Calculated properties

## chalcopyrite AgInS2, hafnium substitutional on indium, substitution level 1/10
r2SCAN results
calculated max. energy gap near E_F: 0.978 eV
calculated E_gap (HOMO-LUMO): 0.000 eV
measured: undoped AgInS2 (chalcopyrite, I-42d): band gap = 1.88 eV (300 K, direct)

## SrPt6Ga4 (P-6m2), neutral gallium vacancy (9-fold site), supercell size: 33 atoms
HSE06 results
density of states N(E) averaged over approximately E_F ± 0.4 eV: 0.226 states/eV per atom

## FePdNi2N (P4/mmm)
PBEsol+DMFT results
largest long-lived d-shell local moment in the paramagnetic state: 2.545 Bohr magnetons
max. d-shell μ_inst: 2.774 Bohr magnetons

## MgCdZr6 (Cmmm)
PBEsol results
polycrystalline transverse sound velocity: 2.596 km/s
Debye temperature (elastic): 310.9 K
maximum zone-centre vibrational frequency of the computational cell: 273.9 cm^-1

## Sc2Zr3Zn2 (R3m), (11-20)-oriented surface, film thickness 9.5 Å
r2SCAN results
mean nearest-neighbour distance: 2.818 angstrom
extent of the slab's atomic coordinates along the surface normal: 8.216 angstrom
shortest interatomic distance: 2.719 angstrom

## KPbP (P63mc), neutral potassium antisite on the lead site, supercell size: 24 atoms
PBEsol results
remark: doubtful: the moment doesn't fit the electron count, so bands are partly filled on this k-mesh
calculated max. energy gap near E_F: 0.234 eV
calculated E_gap (HOMO-LUMO): 0.000 eV

## Ga3Al2N2P3 (Cm), (010) surface, 5.3 Å film
HSE06 results
calculated smallest direct gap: 1.670 eV

## YSeF (P63/mmc), (11-20) surface, 9.9 Å film
r²SCAN+SOC results
γ_surf: 0.84 J m-2

## T-YNbO4
PBEsol results
mean atomic volume: 12.1 Å³ per atom
measured: YNbO4 (C2/c): volume = 12.22 Å³/atom (diffraction)

## CaCu2As2 (P4/nmm), (100)-oriented surface, film thickness 6.2 Å
HSE06 results
E_vac − E_F: 4.57 eV

## Ge9C (Cm)
PET-OMAD-S (machine-learned potential) results
minimum optical phonon frequency ω_min at the Γ point (imaginary modes negative): 65.60 cm^-1

## Ta2NiAl3 (P63/mmc)
r2SCAN results
formation energy per atom: -0.54 eV/atom

## ordered W0.5Mo0.5S2 (Pc), 2D sheet, layer count 1
HSE06+D3 results
mean nearest-neighbour distance: 2.387 angstrom
separation of the outermost nuclei along the surface normal: 3.107 angstrom
a-axis length: 5.444 angstrom
lattice parameter b: 6.286 angstrom

## Cu2HgO4 (I41/amd)
HSE06 results
calculated max. energy gap near E_F: 2.091 eV
calculated E_gap (HOMO-LUMO): 2.091 eV

## Co2NiCu (P3m1), (11-20)-oriented surface, film thickness 4.9 Å
HSE06 results
density of states N(E) averaged over approximately E_F ± 0.2 eV: 0.306 states/eV per atom
spin polarisation near the Fermi level: -11.85 %
largest local magnetic moment (spin contribution): 2.099 Bohr magnetons

## BaRh2In9 (P6/mmm)
PBEsol results
density of states N(E) averaged over approximately E_F ± 0.4 eV: 0.305 states/eV per atom